DFT results

## ordered Lu$_2$P$_{0.5}$As$_{0.5}$Bi [P2/m]
PBEsol results
elastic Debye temperature: 234.4 K

## ordered Mg$_{0.25}$Cd$_{0.75}$Te$_{0.5}$S$_{0.25}$Se$_{0.25}$ [Pm]
MS1 results
formation energy: -0.69 eV/atom

## Pt6CdAg3 [Pm], +2.25% biaxial strain in the (010) plane
PET-OMAD-S (machine-learned potential) results
energy relative to the unstrained cell: 15.06 meV/atom
mean in-plane stress, positive in tension: 6.798 GPa

## MgZr$_2$Au$_3$ [P4/mmm]
SevenNet-l3i5 (machine-learned potential) results
remark: without LO-TO splitting
highest zone-center phonon frequency: 230 cm-1

## SrTiSi2O7 [Cmcm]
r2SCAN results
remark: without LO-TO splitting
highest zone-center phonon frequency: 1251 cm-1

## AgGaGe$_5$ [P4/mmm]
MACE-MPA-0 (machine-learned potential) results
volume: 20.1 Å³/atom

## ordered BaZn$_{0.75}$Hg$_{0.25}$As [P1]
MACE-MPA-0 (machine-learned potential) results
volume: 29.9 Å³/atom

## Sc$_2$ZrO [Cmmm]
r2SCAN results
formation energy: -1.60 eV/atom

## BaMg$_2$PAs [P3m1]
LDA results
formation energy: -0.97 eV/atom

## MnS$_2$ [R$\bar{3}$m], under biaxial strain of +3.6% in the (0001) plane
r2SCAN results
net magnetic moment: 1.00 μB/atom

## TaNbMo [I4/mmm]
WC results
density of states within about 0.4 eV of the Fermi level: 0.951 states/eV per atom

## K$_2$BaMgP$_2$ [P$\bar{4}$m2]
mBJ results
mean electron effective mass: 0.29 m_e

## YB6 [Pm-3m]
HSE06 results
density of states within about 0.2 eV of the Fermi level: 0.104 states/eV per atom

## La$_2$ScSn$_2$ [Immm]
PET-OMAD-S (machine-learned potential) results
volume: 29.4 Å³/atom

## B2NP [Pmc21]
r2SCAN0 results
calculated band gap: 2.73 eV

## Cr$_3$Cu$_2$ [I4/mmm], P = 4 GPa
r2SCAN results
remark: doubtful
net magnetic moment: 0.67 μB/atom

## Li$_2$TlPO$_4$ [I$\bar{4}$2m]
PBEsol results
lowest optical phonon at the zone centre (negative if imaginary): 67.46 cm⁻¹
mean electronic relative permittivity: 3.747
long-wavelength refractive index (mean over directions): 1.936
birefringence (extraordinary less ordinary index): -0.018

## SrTaNO$_2$ [I4cm]
r2SCAN results
formation energy: -2.65 eV/atom

## V$_2$In [I4/mmm]
PBEsol results
elastic constant C13: 94.99 GPa
elastic constant C33: 218.4 GPa
elastic constant C44: 111.3 GPa
Poisson's ratio (Hill average): 0.244
longitudinal speed of sound in a polycrystal: 5.899 km/s
transverse speed of sound in a polycrystal: 3.431 km/s

## ordered K$_2$Se$_{0.5}$Te$_{0.5}$ [R$\bar{3}$m]
PET-OMat-S (machine-learned potential) results
shear modulus (Hill average): 7.27 GPa
Young's modulus (Hill average): 18.64 GPa
elastic constant C11: 23.57 GPa
elastic constant C12: 9.47 GPa
elastic constant C13: 9.67 GPa
elastic constant C33: 23.78 GPa

## 2H-TaS2 [P63/mmc], +3% biaxial strain in the (0001) plane
r2SCAN+D3(BJ) results
calculated band gap: 0.00 eV

## MgLaAu2Zn2 [P-3m1]
PBEsol results
elastic constant C33: 106.6 GPa
elastic constant C44: 6.37 GPa
Drude plasma energy (mean over directions): 4.705 eV
Drude plasma energy (in the basal plane): 4.999 eV
Drude plasma energy (along c): 4.053 eV
resistivity times mean free path, ρλ (mean over directions): 13.18 10⁻¹⁶ Ω m²

## TiCoGe [P$\bar{6}$2m]
r2SCAN results
remark: doubtful: the cells may be in different spin or electronic states, so their differences needn't come from the stated change
density of states within about 0.2 eV of the Fermi level: 0.593 states/eV per atom
spin polarisation near the Fermi level: 11.25 %
largest spin moment on one atom: 0.671 μB

## SrBi$_2$O$_4$ [R$\bar{3}$m]
LDA results
lowest optical phonon at the zone centre (negative if imaginary): 44.30 cm⁻¹

## CdSnTe$_2$ [R$\bar{3}$m]
PBEsol results
formation energy: -0.29 eV/atom

## chalcopyrite CuGaSe$_2$
vdW-DF3-opt2 results
remark: doubtful: the gap is so narrow that the bands may be crossed or inverted
calculated band gap: 0.04 eV
measured: band gap = 1.68 eV (chalcopyrite)

## NbOCl$_2$Br [C2/m]
HSE06+D3(BJ) results
mean electron effective mass: 1.06 m_e

## LaNi2P2 [I4/mmm], at 2.5 GPa
r2SCAN results
change in volume: -2.099 %

## TiRu$_3$ [Pm$\bar{3}$m], cell parameters taken from TiCo$_3$
r2SCAN results
remark: without LO-TO splitting
highest zone-center phonon frequency: 359 cm-1

## YNiSiN [P4/nmm]
SevenNet-l3i5 (machine-learned potential) results
remark: without LO-TO splitting
highest zone-center phonon frequency: 714 cm-1

## tetragonal perovskite KNbO$_3$, uniaxially strained by +1% along [001]
SevenNet-l3i5 (machine-learned potential) results
volume: 13.8 Å³/atom
measured: unstrained KNbO3 (P4mm): volume = 12.98 Å³/atom (diffraction)

## SrMg3SnN4 [Cm]
optB86b-vdW results
mean electron effective mass: 0.18 m_e